TaNiAs in P63/mmc, hexagonal | MS-PBEl | density of states within about 0.2 eV of the Fermi level: 0.414 states/eV per atom
BaSi (barium monosilicide) in Cmcm, orthorhombic | HSE06 hybrid DFT | density of states within about 0.2 eV of the Fermi level: 0.169 states/eV per atom
ZrZnCu4 in F-43m, on the lattice of ZrAuCu4 | r2SCAN meta-GGA | density of states within about 0.2 eV of the Fermi level: 0.247 states/eV per atom
Pd3Zn2Al in Cmmm, orthorhombic | DFT-LDA | density of states within about 0.2 eV of the Fermi level: 0.384 states/eV per atom
TaNb4Mo in Cmmm | r2SCAN meta-GGA | density of states within about 0.2 eV of the Fermi level: 1.171 states/eV per atom
CaRhNiGe2 in I-4m2, tetragonal | r2SCAN meta-GGA | density of states within about 0.2 eV of the Fermi level: 0.593 states/eV per atom
TiRhAs in P-62m | r2SCAN+SOC | density of states within about 0.2 eV of the Fermi level: 0.540 states/eV per atom
V4FeW3 in Im-3m, cubic | WC | density of states within about 0.2 eV of the Fermi level: 0.544 states/eV per atom
TiVCu2Ge4 in P4mm, tetragonal | HSE12 | density of states within about 0.2 eV of the Fermi level: 0.146 states/eV per atom
W2Co3Al in Cmmm, orthorhombic | rSCAN | density of states within about 0.2 eV of the Fermi level: 0.655 states/eV per atom
Ba4SbP in P4/mmm, tetragonal | GGA-PBEsol | density of states within about 0.2 eV of the Fermi level: 0.717 states/eV per atom | shear modulus (Hill average): 10.96 GPa | Young's modulus (Hill average): 29.17 GPa | elastic constant C11: 45.43 GPa | elastic constant C12: 25.11 GPa | elastic constant C13: 15.85 GPa
Al2AsSb in P4/nmm, tetragonal | HSE06 hybrid DFT (remark: doubtful) | density of states within about 0.2 eV of the Fermi level: 0.308 states/eV per atom
Ba2Cu3Se5 in Cmmm | GGA-PBEsol | density of states within about 0.2 eV of the Fermi level: 0.343 states/eV per atom
AgSbSe in C2/m, monoclinic, constrained to the AgSbTe lattice | DFT-LDA | density of states within about 0.2 eV of the Fermi level: 0.201 states/eV per atom
SrLa2Hg3 in P4/mmm | r2SCAN meta-GGA | density of states within about 0.2 eV of the Fermi level: 0.919 states/eV per atom
V3Cu in Cmmm, orthorhombic, at 20 GPa | MS-B86bl | density of states within about 0.2 eV of the Fermi level: 0.816 states/eV per atom | mean Fermi velocity: 3.623 10⁵ m/s
RhCu4Al5 in P4/mmm, tetragonal | HSE06 hybrid DFT | density of states within about 0.2 eV of the Fermi level: 0.241 states/eV per atom
In2Al2NSb3 in R3m, rhombohedral | LAK | density of states within about 0.2 eV of the Fermi level: 0.127 states/eV per atom
ZnSiAs2 in R3m, at 3 GPa | SCAN | density of states within about 0.2 eV of the Fermi level: 0.109 states/eV per atom
TiPdCu in I4mm, tetragonal, constrained to the HfPdCu lattice | optPBE-vdW | density of states within about 0.2 eV of the Fermi level: 0.703 states/eV per atom | mean Fermi velocity: 2.647 10⁵ m/s
La2Au3Ga in Pmm2, orthorhombic | optB86b-vdW | density of states within about 0.2 eV of the Fermi level: 0.667 states/eV per atom
Y2RuCo3 in R-3m | GGA-PBEsol | density of states within about 0.2 eV of the Fermi level: 1.174 states/eV per atom | spin polarisation near the Fermi level: -34.29 % | shear modulus (Hill average): 41.50 GPa | Young's modulus (Hill average): 113.3 GPa | elastic constant C11: 194.3 GPa | elastic constant C12: 107.2 GPa
Ru4PtAl5 in P4/mmm | HSE06 hybrid DFT | density of states within about 0.2 eV of the Fermi level: 0.427 states/eV per atom
Ta2NbWRu2 in Cmmm, orthorhombic | LDA+SOC | density of states within about 0.2 eV of the Fermi level: 0.763 states/eV per atom
α-TiAu | rMS-RPBEl | density of states within about 0.2 eV of the Fermi level: 0.518 states/eV per atom | mean Fermi velocity: 4.184 10⁵ m/s
SnSTe in P-6m2, hexagonal, constrained to the TiSTe lattice | GGA-PBEsol | density of states within about 0.2 eV of the Fermi level: 0.466 states/eV per atom
NaAlSi in P-6m2, hexagonal | rSCAN | density of states within about 0.2 eV of the Fermi level: 0.199 states/eV per atom | mean Fermi velocity: 4.581 10⁵ m/s
HfMoCu in P4/nmm | HSE06 hybrid DFT | density of states within about 0.2 eV of the Fermi level: 0.349 states/eV per atom | shear modulus (Hill average): 82.84 GPa | Young's modulus (Hill average): 213.7 GPa | elastic constant C11: 295.3 GPa | elastic constant C12: 117.3 GPa | elastic constant C13: 106.5 GPa
Zn4SeTe3 in R-3m, rhombohedral, constrained to the Sn4SeTe3 lattice | GGA-PBEsol | density of states within about 0.2 eV of the Fermi level: 0.582 states/eV per atom
B20 manganese monogermanide, at 5 GPa | GGA-PBEsol | density of states within about 0.2 eV of the Fermi level: 0.818 states/eV per atom | spin polarisation near the Fermi level: -26.04 % | largest spin moment on one atom: 1.081 μB; vs experiment: MnGe (B20 cubic, P213) at ambient pressure: ordered moment = 1.83 μB (for Mn, 10 K, neutron powder diffraction)
Pt3Pd2 in P-3m1, trigonal, constrained to the Pt3Au2 lattice | LAK | density of states within about 0.2 eV of the Fermi level: 1.825 states/eV per atom
NbRuRhPt in Pmmm, orthorhombic | r2SCAN meta-GGA | density of states within about 0.2 eV of the Fermi level: 0.495 states/eV per atom | mean Fermi velocity: 5.504 10⁵ m/s